Within PET-OMAD-S (machine-learned potential), BiPO4 in Cmcm is found to have a cell volume per atom of 13.3 Å^3/atom. In experiments on BiPO4 (P21/m), the volume is 13.44 Å³/atom (diffraction).
Within TM, AuBaPSr in F4̄3m is found to have a cell volume per atom of 27.8 Å^3/atom.
As₂SSe₂ in R3̄m (-1.5% biaxial strain in the (0001) plane) was studied in r²SCAN+D3(BJ), where its cell volume per atom equals 21.6 Å^3/atom.
Within vdW-DF2, Sc3RhAl3Si2 in P-62m is found to have a cell volume per atom of 17.8 Å^3/atom.
Within OFR2, Cu₃Si in Pm3̄m is found to have a cell volume per atom of 11.5 Å^3/atom.
Within CHGNet 0.3.0+D3(BJ) (machine-learned potential), SC16 AsGa (+2.25% biaxial strain in the (111) plane) is found to have a cell volume per atom of 20.9 Å^3/atom. As measured, unstrained AsGa (F-43m) has a volume of 22.59 Å³/atom (diffraction).
Within PBEsol, Be₄S₃Se₃Zn₂ in P3m1 is found to have a cell volume per atom of 17.2 Å^3/atom.
Within r²SCAN+rVV10, LaLuN₂ in R3̄m is found to have a cell volume per atom of 15.7 Å^3/atom.
Within PBEsol, Al₂O₆W in P3̄1m (at 7.5 GPa) is found to have a cell volume per atom of 9.1 Å^3/atom.
Ru4RhAl5 in P4/mmm was studied in r²SCAN-L, where its cell volume per atom equals 13.4 Å^3/atom.
Within r2SCAN, InCu2Sn4 in R-3m (-2% biaxial strain in the (11-20) plane) is found to have a cell volume per atom of 22.6 Å^3/atom.
h-MgO was studied in HSE06, where its cell volume per atom equals 11.0 Å^3/atom. Experimentally, MgO (Fm-3m) has a volume of 9.34 Å³/atom (296 K, diffraction).
Br₂NaRb in R3̄m was studied in PBEsol, where its cell volume per atom equals 32.6 Å^3/atom.
Within r²SCAN+D3(BJ), S₂Se₂TeTi in P1̄ (+1.2% biaxial strain in the (100) plane) is found to have a cell volume per atom of 24.0 Å^3/atom.
CaHf₂O₇Zr in C2 (+1% biaxial strain in the (001) plane) was studied in r²SCAN+rVV10, where its cell volume per atom equals 15.3 Å^3/atom.
ScAl2N3 in P3m1 (at 12 GPa) was studied in PBEsol, where its cell volume per atom equals 11.0 Å^3/atom.